First-principles data

At the DFT-HSE06 level, Sr2Zr3O8 (C2/m) (at 8 GPa) shows a cell parameter a of 11.48 Å, a lattice parameter b of 6.465 Å, a c-axis length of 5.405 Å, a volumetric mass density of 5.122 g/cm^3, an average nearest-neighbor distance ⟨d_NN⟩ of 2.104 Å and a shortest Zr nearest-neighbour distance of 2.024 Å. According to DFT-PBEsol, tetragonal intermetallic Nb2MnPt9 (P4/mmm) has a cell parameter a of 3.938 Å, a c-axis length of 11.75 Å, a volumetric mass density of 18.19 g/cm^3 and an average nearest-neighbor distance ⟨d_NN⟩ of 2.740 Å. At the DFT-r2SCAN level, orthorhombic intermetallic BaSrMg5Ag5 (Pmmm) shows a cell parameter a of 4.647 Å, a lattice parameter b of 6.033 Å, a c-axis length of 10.29 Å, a volumetric mass density of 5.097 g/cm^3 and an average nearest-neighbor distance ⟨d_NN⟩ of 2.961 Å. At the r2SCAN+D3(BJ) level, monoclinic C26H16O2 (P2_1/c) (biaxial ε_∥ = +1%, (010) plane) shows a cell parameter a of 17.82 Å, a lattice parameter b of 7.306 Å, a c-axis length of 6.616 Å, a volumetric mass density of 1.405 g/cm^3, an average nearest-neighbor distance ⟨d_NN⟩ of 1.164 Å and a shortest C nearest-neighbour distance of 1.077 Å. Measurements on C26H16O2 (P21/c) find a = 17.914, b = 7.661, c = 6.658 Å (single crystal, 296 K, single-crystal X-ray diffraction, on the paper's own axes). At the DFT-PBEsol level, tetragonal intermetallic UPt2In (I4/mmm) (biaxial ε_∥ = +1%, (001) plane) shows a cell parameter a of 4.808 Å, a c-axis length of 6.669 Å, a volumetric mass density of 16.01 g/cm^3, an average nearest-neighbor distance ⟨d_NN⟩ of 2.925 Å, a shortest U nearest-neighbour distance of 2.925 Å and a longest U–X distance (X = first-shell neighbor) of 2.925 Å. At the DFT-r2SCAN level, tetragonal Al2Co2RhIrTi2 (P-4m2) shows a cell parameter a of 4.227 Å, a c-axis length of 5.992 Å, a volumetric mass density of 8.726 g/cm^3 and an average nearest-neighbor distance ⟨d_NN⟩ of 2.589 Å. At the HSE06+D3 level, orthorhombic TiCl2 (titanium chloride) (Fmm2) (biaxial ε_∥ = +1%, (010) plane) shows a cell parameter a of 3.254 Å, a lattice parameter b of 12.77 Å, a c-axis length of 5.624 Å, a volumetric mass density of 3.377 g/cm^3, an average nearest-neighbor distance ⟨d_NN⟩ of 2.442 Å and a shortest Ti nearest-neighbour distance of 2.442 Å. As measured, unstrained TiCl2 (P-3m1) has a density of 3.13 g/cm³ (298 K, printed as relative density). According to DFT-r2SCAN, AgCuAu2Sn2 (Immm) has a cell parameter a of 4.033 Å, a lattice parameter b of 4.220 Å, a c-axis length of 13.55 Å, a volumetric mass density of 11.56 g/cm^3, an average nearest-neighbor distance ⟨d_NN⟩ of 2.748 Å and a shortest Cu nearest-neighbour distance of 2.735 Å. According to DFT-PBEsol, orthorhombic ordered EuMg0.5Zn0.5Al3 (C222) (biaxial ε_∥ = +1.5%, (100) plane) has a cell parameter a of 5.991 Å, a lattice parameter b of 11.53 Å, a c-axis length of 6.141 Å, a volumetric mass density of 4.351 g/cm^3, an average nearest-neighbor distance ⟨d_NN⟩ of 2.737 Å and a shortest Zn nearest-neighbour distance of 2.606 Å. At the DFT-HSE06 level, orthorhombic CdAlF5 (cadmium aluminum fluoride) (Immm) shows a cell parameter a of 3.656 Å, a lattice parameter b of 6.470 Å, a c-axis length of 7.870 Å, a volumetric mass density of 4.182 g/cm^3 and an average nearest-neighbor distance ⟨d_NN⟩ of 1.852 Å. According to HSE06+D3, SeO2 (P42/mbc) has a cell parameter a of 8.418 Å, a c-axis length of 5.059 Å, a volumetric mass density of 4.112 g/cm^3 and an average nearest-neighbor distance ⟨d_NN⟩ of 1.679 Å. When SeO2 (P42/mbc) is measured, a = 8.37, c = 5.06 Å (selenolite) and the density is 4.161 g/cm³ (selenolite, tetragonal, 299 K, X-ray diffraction). According to DFT-HSE06, LaY2In3Se6 (C2/m) (C2/m order with 67% unlike pairs) has a cell parameter a of 7.308 Å, a lattice parameter b of 12.64 Å, a c-axis length of 8.089 Å, a volumetric mass density of 5.287 g/cm^3 and an average nearest-neighbor distance ⟨d_NN⟩ of 2.982 Å. According to DFT-r2SCAN, ilmenite SnCdO3 (R-3) (R-3 ordering, 25% unlike pairs) has a cell parameter a of 5.476 Å, a c-axis length of 15.02 Å, a volumetric mass density of 7.129 g/cm^3 and an average nearest-neighbor distance ⟨d_NN⟩ of 2.087 Å. In experiments on SnCdO3 (ilmenite, R-3), a = 5.454, c = 14.968 Å. In experiments on SnCdO3 (perovskite type, Pnma), the density is 7.615 g/cm³ (X-ray cell volume). According to DFT-r2SCAN, monoclinic ordered Ba0.75Sr0.25CuO2 (Cm) (biaxial ε_∥ = +2%, (010) plane) has a cell parameter a of 7.914 Å, a lattice parameter b of 7.944 Å, a c-axis length of 8.589 Å, a volumetric mass density of 5.577 g/cm^3, an average nearest-neighbor distance ⟨d_NN⟩ of 2.096 Å and a shortest Cu nearest-neighbour distance of 1.889 Å. At the DFT-HSE06 level, orthorhombic ordered Mg0.25Cd0.75O (Pmmm) (biaxial ε_∥ = +3%, (001) plane) shows a cell parameter a of 3.339 Å, a lattice parameter b of 4.766 Å, a c-axis length of 6.413 Å, a volumetric mass density of 6.924 g/cm^3, an average nearest-neighbor distance ⟨d_NN⟩ of 2.281 Å and a shortest Cd nearest-neighbour distance of 2.294 Å. According to DFT-r2SCAN, orthorhombic CaSc2O4 (calcium scandium oxide) (Pnma) (uniaxial [010] strain of +1.5%) has a cell parameter a of 9.430 Å, a lattice parameter b of 3.194 Å, a c-axis length of 11.09 Å, a volumetric mass density of 3.857 g/cm^3, an average nearest-neighbor distance ⟨d_NN⟩ of 2.144 Å and a shortest Ca nearest-neighbour distance of 2.430 Å. As measured, CaSc2O4 (Pnma) has a = 9.453, b = 3.141, c = 11.123 Å (diffraction, on the paper's own axes). As measured, unstrained CaSc2O4 (Pnma) has a density of 3.89 g/cm³. According to DFT-HSE06, tetragonal AuInS2 (gold indium sulfide) (P4_2/m) (biaxial ε_∥ = +0.5%, (001) plane) has a cell parameter a of 6.414 Å, a c-axis length of 6.772 Å, a volumetric mass density of 4.481 g/cm^3, an average nearest-neighbor distance ⟨d_NN⟩ of 2.351 Å, a shortest S nearest-neighbour distance of 2.300 Å and a longest S–X distance (X = first-shell neighbor) of 2.505 Å. At the DFT-r2SCAN level, Ba4AsSe3 (Pm-3m) shows a cell parameter a of 6.653 Å, a volumetric mass density of 4.856 g/cm^3 and an average nearest-neighbor distance ⟨d_NN⟩ of 3.327 Å. According to DFT-r2SCAN, a 2D sheet of SnZrSSe3 (in-plane uniaxial ε = -1%, ⊥ shortest lattice translation) has a cell parameter a of 3.777 Å, a lattice parameter b of 6.639 Å, an average nearest-neighbor distance ⟨d_NN⟩ of 2.618 Å, a thickness d from the bottommost to the topmost atom of 3.139 Å, a shortest Sn nearest-neighbour distance of 2.657 Å and a resulting in-plane strain in the transverse direction of 0.163 %. At the DFT-r2SCAN level, orthorhombic AgCuS (silver copper sulfide) (Cmcm) (biaxial ε_∥ = -3%, (001) plane) shows a cell parameter a of 3.817 Å, a lattice parameter b of 6.563 Å, a c-axis length of 8.482 Å, a volumetric mass density of 6.360 g/cm^3, an average nearest-neighbor distance ⟨d_NN⟩ of 2.278 Å and a shortest S nearest-neighbour distance of 2.189 Å. Measurements on AgCuS (Cmcm) find a = 4.06, b = 6.66, c = 7.99 Å (diffraction, on the paper's own axes). Measurements on unstrained AgCuS (stromeyerite, Cmcm) find a density of 6.194 g/cm³ (X-ray density). At the DFT-r2SCAN level, monoclinic intermetallic Au3Ni4In2 (C2/m) (biaxial ε_∥ = +1%, (001) plane) shows a cell parameter a of 8.106 Å, a lattice parameter b of 4.144 Å, a c-axis length of 8.124 Å, a volumetric mass density of 13.02 g/cm^3, an average nearest-neighbor distance ⟨d_NN⟩ of 2.638 Å and a shortest In nearest-neighbour distance of 2.615 Å. According to HSE06+D3, tetragonal CFN (I4mm) (remark: doubtful: two programs disagree under rVV10) has a cell parameter a of 4.341 Å. According to r2SCAN+D3(BJ), orthorhombic AgS2TaO7 (Cmcm) has a cell parameter a of 10.80 Å, a lattice parameter b of 7.692 Å, a c-axis length of 7.167 Å, a volumetric mass density of 5.185 g/cm^3, an average nearest-neighbor distance ⟨d_NN⟩ of 1.687 Å and a shortest O nearest-neighbour distance of 1.491 Å. According to r2SCAN+D3(BJ), C16H10HgN4O2 (P-1) (at 1 GPa) has a cell parameter a of 4.542 Å, a lattice parameter b of 7.068 Å, a c-axis length of 10.71 Å, a volumetric mass density of 2.560 g/cm^3, an average nearest-neighbor distance ⟨d_NN⟩ of 1.196 Å and a shortest Hg nearest-neighbour distance of 2.048 Å. Measurements on C16H10HgN4O2 (P-1) find a = 4.555, b = 7.537, c = 10.635 Å (single crystal, 85 K, single-crystal X-ray diffraction, on the paper's own axes).